r²SCAN predicts that GaAl3P2NAs (Pm) has a highest Gamma-point phonon wavenumber of the calculated cell of 613.1 cm^-1 and a mixing energy relative to GaAl₃N₃As and GaAl₃P₃As in the Pm structure of 115.1 meV/atom.

r²SCAN predicts that Mg₂Cd₃SeTe₄ (R3m) (+0.8% biaxial strain in the (10-10) plane) has a volume of 33.5 A^3/atom.

PET-MAD-S 1.6 (machine-learned potential) predicts that TiCd₂ (P4/nmm) has a bulk modulus B0 of 72 GPa.

AM05 gives V3Zn6Al2Ga (C2/m) (at 8 GPa) a near-Fermi-level density of states (DOS, window half-width ≈ 0.4 eV) of 0.385 states/eV per atom.

PET-OMat-S (machine-learned potential) gives AlGa₂Ge (P4/mmm) a volume of 18.5 A^3/atom.

rMS-RPBEl gives MgPb₂Se₃ (P-3m1) (remark: doubtful: it includes the strain energy of another functional's geometry) a ΔEf of -0.68 eV per atom.

r²SCAN predicts that SbSO (I4/mmm) (-2% uniaxial strain along [110]) has an E_strain of 4.464 meV/atom and an applied uniaxial stress (σ > 0 for tension) of -4.124 GPa.

SevenNet-l3i5 (machine-learned potential) gives Ti2Ni3 (C2/m) a bulk modulus B0 of 206 GPa.

PBEsol gives RuSi₂ (I4/mcm) a frequency of the lowest Γ-point optical mode (negative values denote imaginary frequencies) of 63.23 cm^-1.

SG4 predicts that ordered PbSe₀.₅Te₀.₅ (R3m) has a volume of 39.8 A^3/atom.

revTPSS predicts that Cd₂Be₂S₃Se (Amm2) has a volume of 20.2 A^3/atom.

HSE06 predicts that MoPt3 (P63/mmc) has a ΔEf of -0.28 eV per atom.

PBEsol gives MgCdZn3Se5 (R3m) (on the lattice of MgCdZn3S5) a calculated minimum direct band gap of 1.330 eV.

r2SCAN+D3(BJ) predicts that ordered AuBr₀.₅I₀.₅ (P-42₁m) has a volume of 29.8 A^3/atom.

LDA gives ZrTiS4 (Imma) a ΔEf of -1.54 eV per atom.

HSE06 predicts that Ga4BAs5 (I-4m2) (-1% uniaxial strain along [100]) has a calculated minimum direct band gap of 1.159 eV, an E_strain of 0.922 meV/atom and an applied uniaxial stress (σ > 0 for tension) of -1.422 GPa.

DD-r2SCANH predicts that LiTlCl₂ (Cmcm) (on the lattice of LiTlBr2) has a calculated band-gap energy of 5.88 eV.

HISS predicts that YNiAuZn (R3m) has a frequency of the lowest Γ-point optical mode (negative values denote imaginary frequencies) of 90.69 cm^-1.

PBEsol predicts that NiPt₃Co₄ (C222) has a longitudinal sound velocity vl (polycrystalline) of 5.121 km/s, a transverse sound velocity vt of the polycrystalline aggregate of 2.662 km/s and a Debye characteristic temperature from elastic data of 383.6 K.

HSE06 gives TaS₂ (R-3m) a calculated band-gap energy of 0.00 eV.

LDA predicts that KAgC₂ (P4/mmm) (-1.5% biaxial strain in the (110) plane) has an E_strain of 7.031 meV/atom and a mean in-plane stress σ∥ (positive = tensile) of -3.416 GPa.

PET-OMat-S (machine-learned potential) predicts that BaSe₂ (I4/mcm) has a volume of 32.4 A^3/atom. Experiment gives BaSe2 (C2/c) a volume of 33.10 Å³/atom (diffraction).

PBEsol gives HfMo₃CN₃ (Amm2) a ΔEf of -0.61 eV per atom.

SevenNet-0+D3(BJ) (machine-learned potential) predicts that Na2SrSnS4 (I-42m) (remark: doubtful: the cell is unstable against strain in DFT) has a stiffness matrix element C11 of 64.93 GPa, a stiffness matrix element C12 of 16.26 GPa, a stiffness matrix element C13 of 20.03 GPa, a stiffness matrix element C33 of 78.33 GPa and a stiffness matrix element C44 of 8.01 GPa.

r²SCAN predicts that Li₃Ru (P6₃/mmc) (remark: doubtful) has a ΔEf of 0.42 eV per atom.

revTPSS gives Ta₂V₃W (R-3m) a ΔEf of -0.14 eV per atom.

HSE06 predicts that Na₂AcYS₄ (P2/m) (at 1.5 GPa) has a length of lattice vector a of 6.974 Å, a b-axis length of 4.127 Å, a c-axis lattice parameter of 7.178 Å, a theoretical density of 4.194 g/cm³, an average nearest-neighbour interatomic distance of 2.828 Å and a shortest Y nearest-neighbour distance of 2.749 Å.

r²SCAN predicts that K2SeS (P63mc) has a static relative permittivity of 6.3.

LDA gives SnO (Pmn21) (+1.2% shear strain between [100] and [001]) (remark: without LO-TO splitting) an ω_max(Γ) of 480 cm^-1.

r2SCAN+D3(BJ)-ATM gives TiIrZnAl (F-43m) a ΔEf of -0.75 eV per atom.

PBEsol predicts that HgSc₂Se₂Te₂ (C2) (-1.5% biaxial strain in the (001) plane) (remark: doubtful) has an average high-frequency dielectric constant of 8.716 and a n_avg (long-wavelength limit, mean over directions) of 2.952.

HSE06+D3(BJ) gives Hf₄SnS₆Se₄ (P3m1) a calculated band-gap energy of 1.24 eV.